Simulation summary

GeMoTe3, two-dimensional (2D) nanosheet / DFT (r2SCAN) / theoretical bandgap: 0.18 eV
La3Tl (space group Pm-3m, No. 221) / DFT (PBE) / V/N: 32.8 A^3/atom; vs measured: volume = 33.75 Å³/atom (diffraction)
MgSnAs2 (space group R3m, No. 160), uniaxial [11-20] strain of +1.5%, laterally clamped / DFT (PBE) (remark: doubtful) / mean density of states in a window of roughly ±0.2 eV centred on EF: 0.085 states/eV per atom
CaLa2FeO6 (space group R-3), +1% uniaxial strain along [0001] / DFT (PBEsol) / theoretical bandgap: 0.00 eV
carborundum (space group P-6m2, No. 187) / DFT (PBE) / E_form: 1.03 eV per atom; vs measured: SiC (β, cubic, F-43m): formation enthalpy = -65.3 kJ/mol (298 K)
Ga4N3Cl3, two-dimensional (2D) nanosheet, -2% uniaxial strain along the shortest lattice vector / HSE06@PBE / theoretical bandgap: 3.75 eV
Cu2InAlO4 (space group C2/m, No. 12) / DFT (r2SCAN) / lattice parameter a: 11.55 angstrom / lattice constant b: 3.053 angstrom / unit cell dimension c: 5.418 angstrom / crystal density: 5.845 g/cm³ / average nearest-neighbor distance: 1.893 angstrom / β (conventional cell): 98.18 deg
TaWGe2 (space group R-3m) / PET-OMAD-S (machine-learned potential) / V/N: 17.0 A^3/atom
Si2CGe (space group Pmn21, No. 31), biaxial ε∥ = +0.75%, (001) plane / GFN1-xTB (tight binding) (remark: doubtful: it relaxed to a cell whose proportions differ from the given one's by over 8%) / V/N: 16.5 A^3/atom
IrMoO5 (space group Amm2, No. 38) / DFT (PBEsol) / mean density of states in a window of roughly ±0.2 eV centred on EF: 0.267 states/eV per atom
In2AlGaS6 (space group R3, No. 146) / DFT (PBEsol) / V/N: 19.7 A^3/atom
indium(II) selenide, two-dimensional (2D) nanosheet, biaxial strain ε∥ = +1.2% / rSCAN (remark: doubtful) / reciprocal of the direction-averaged inverse hole effective mass: 3.055 m_0
Hg4SeTe2S (space group Aem2), -2.25% biaxial strain in the (001) plane, other dimensions held / DFT (PBEsol) / ΔE vs. the undeformed cell: 10.25 meV per atom / mean in-plane normal stress in the tension-positive convention: -2.471 GPa
La2NiTiO6 (space group Fm-3m, No. 225) / DFT (PBE) (remark: not the ground state) / magnetic moment: 0.20 μB per atom
KIrIn (space group F-43m) / SevenNet-0 (machine-learned potential) / isotropic shear modulus μ (Hill approximation): 21.67 GPa / isotropic Young's modulus in the Voigt–Reuss–Hill (VRH) scheme: 55.46 GPa / C11: 83.93 GPa / C12: 20.96 GPa / C44: 16.81 GPa / ν_VRH: 0.280
GeBiSbS4, two-dimensional (2D) nanosheet, εyy = +4%, other strain components zero, y in-plane and ⊥ shortest lattice vector / vdW-DF / ΔE vs. the undeformed cell: 7.711 meV per atom / σ2D (uniaxial, tensile positive): 3.023 N/m
In3Ga2As5 (space group Cm, No. 8), biaxial ε∥ = -3%, (100) plane / DFT (LDA) / ΔE vs. the undeformed cell: 18.20 meV per atom / mean in-plane normal stress in the tension-positive convention: -3.911 GPa
NbMoS2Se2 (space group P3m1, No. 156) / GFN1-xTB (tight binding) (remark: doubtful: it relaxed to a cell whose proportions differ from the given one's by over 8%) / mean density of states in a window of roughly ±0.4 eV centred on EF: 0.612 states/eV per atom
In2Ga5AlN8 (space group P3m1, No. 156) / DFT (PBE) / lattice parameter a: 3.291 angstrom / unit cell dimension c: 21.58 angstrom / crystal density: 5.884 g/cm³ / average nearest-neighbor distance: 1.976 angstrom / smallest first-neighbour distance of aluminum: 1.880 angstrom / distance from aluminum to the furthest atom in its first coordination sphere: 1.980 angstrom
LiCdCoF6 (space group P-31c), spins alternating (0001) planes / DFT (PBEsol) / V/N: 11.9 A^3/atom
Pb8S6SeTe (space group R-3m, No. 166), uniaxial [0001] strain of -1.5%, laterally clamped / WC (remark: doubtful: the gap is so narrow that the bands may be inverted) / reciprocal of the direction-averaged inverse hole effective mass: 0.108 m_0
sodium tetrachlorobismuthate, two-dimensional (2D) nanosheet, biaxial strain ε∥ = +1% / HSE06@PBE / theoretical bandgap: 3.72 eV
Nb3WS4Se4, two-dimensional (2D) nanosheet, εyy = +3%, other strain components zero, y in-plane and ⊥ shortest lattice vector / WC (remark: doubtful) / work function Φ: 5.63 eV
SrAg2Hg (space group Cmcm, No. 63), +2.4% axial strain in the [001] direction / DFT (PBE) / V/N: 25.5 A^3/atom